Simulation summary

HfCo2Ga [Fm-3m]
functional: OFR2
average DOS within approximately ±0.4 eV of the Fermi level: 0.423 states/eV per atom
spin polarization ratio near the Fermi energy: 70.11 %
max. atomic spin moment m$_{s}$: 0.643 μB

antiperovskite Ca$_{3}$GeN
functional: OFR2
average DOS within approximately ±0.4 eV of the Fermi level: 0.675 states/eV per atom

LaPd2O4 [I41/a], neutral O interstitial, 28-atom cell
functional: r2SCAN
average DOS within approximately ±0.4 eV of the Fermi level: 0.510 states/eV per atom

LiLaRhSi2 [F222]
functional: r2SCAN+SOC
average DOS within approximately ±0.4 eV of the Fermi level: 0.549 states/eV per atom

NiAs-type AlP, Mg$_\text{Al}$, 1/18 substitution
functional: r2SCAN
average DOS within approximately ±0.4 eV of the Fermi level: 0.220 states/eV per atom

Fr$_{2}$CuF$_{6}$ [Fm$\bar{3}$m]
functional: r2SCAN
average DOS within approximately ±0.4 eV of the Fermi level: 0.312 states/eV per atom
spin polarization ratio near the Fermi energy: 99.74 %
max. atomic spin moment m$_{s}$: 0.623 μB

Zr4IrGa [P4/mcc], neutral Zr vacancy, 24-atom cell
functional: rev-vdW-DF2
average DOS within approximately ±0.4 eV of the Fermi level: 1.154 states/eV per atom

ZrCuSn [P31m], Cu$_\text{i}^{0}$, cell size N$_{atoms}$ = 27
functional: HSE06
average DOS within approximately ±0.4 eV of the Fermi level: 0.376 states/eV per atom

CaF2-type CoSi$_{2}$
functional: PBEsol
average DOS within approximately ±0.4 eV of the Fermi level: 0.390 states/eV per atom

Sc$_{3}$Pd$_{2}$Zn$_{7}$ [C2/m], Ni$_\text{Pd}$, 1/6 substitution
functional: PBEsol
average DOS within approximately ±0.4 eV of the Fermi level: 0.770 states/eV per atom

ZrPtSe$_{2}$Te$_{2}$ [P3m1]
functional: r2SCAN+rVV10
average DOS within approximately ±0.4 eV of the Fermi level: 0.301 states/eV per atom

FeB [Cmcm], Sc substituting for Fe, 1 in 12
functional: r2SCAN
average DOS within approximately ±0.4 eV of the Fermi level: 0.496 states/eV per atom
spin polarization ratio near the Fermi energy: -29.20 %
net spin magnetisation per cell: 21.72 μB
max. atomic spin moment m$_{s}$: 2.270 μB

Pd$_{8}$Ge [I4/mmm], Ge$_\text{Pd}^{0}$ (next to 2 Ge and 10 Pd), cell size N$_{atoms}$ = 27
functional: HSE06
average DOS within approximately ±0.4 eV of the Fermi level: 0.617 states/eV per atom

KCuF$_{3}$ [Pm$\bar{3}$m]
functional: rMS-RPBEl
average DOS within approximately ±0.4 eV of the Fermi level: 0.338 states/eV per atom

CaRhN [P4$_{2}$/mmc], Ga$_\text{Rh}$, 1/8 substitution
functional: HSE06
average DOS within approximately ±0.4 eV of the Fermi level: 0.246 states/eV per atom

Cu7GaAl4 [P-1]
functional: OFR2
average DOS within approximately ±0.4 eV of the Fermi level: 0.226 states/eV per atom

MnRu4FeGa2 [P4/mmm], Si substituting for Ga (site 1 of 2), 1 in 8
functional: PBEsol
average DOS within approximately ±0.4 eV of the Fermi level: 0.667 states/eV per atom
net spin magnetisation per cell: 21.64 μB
max. atomic spin moment m$_{s}$: 2.689 μB

Sc$_{6}$NiZn$_{5}$ [Cmmm]
functional: HSE06
average DOS within approximately ±0.4 eV of the Fermi level: 0.503 states/eV per atom

LuFe$_{4}$Al$_{8}$ [I4/mmm]
functional: HSE06
average DOS within approximately ±0.4 eV of the Fermi level: 0.325 states/eV per atom
spin polarization ratio near the Fermi energy: -28.24 %
max. atomic spin moment m$_{s}$: 2.529 μB
lab value: ordered moment 1.3 μB (for Fe)

Mg$_{4}$La$_{3}$Sc [P4/mmm]
functional: HSE06
average DOS within approximately ±0.4 eV of the Fermi level: 0.832 states/eV per atom

Chevrel phase PuMo$_{6}$Se$_{8}$
functional: r2SCAN
average DOS within approximately ±0.4 eV of the Fermi level: 0.437 states/eV per atom
spin polarization ratio near the Fermi energy: 31.17 %
max. atomic spin moment m$_{s}$: 5.079 μB

CoTeS$_{2}$ [R$\bar{3}$m], V$_\text{Co}^{0}$, cell size N$_{atoms}$ = 28
functional: HSE06
average DOS within approximately ±0.4 eV of the Fermi level: 0.242 states/eV per atom

Nb$_{2}$C [P$\bar{3}$m1], Ru$_\text{Nb}$, 1/18 substitution
functional: SCAN+rVV10
average DOS within approximately ±0.4 eV of the Fermi level: 0.445 states/eV per atom

Ti$_{2}$NbCN$_{2}$ [I4mm], V$_\text{Ti}^{0}$ (next to 1 C and 5 N), cell size N$_{atoms}$ = 54
functional: r2SCAN
average DOS within approximately ±0.4 eV of the Fermi level: 0.321 states/eV per atom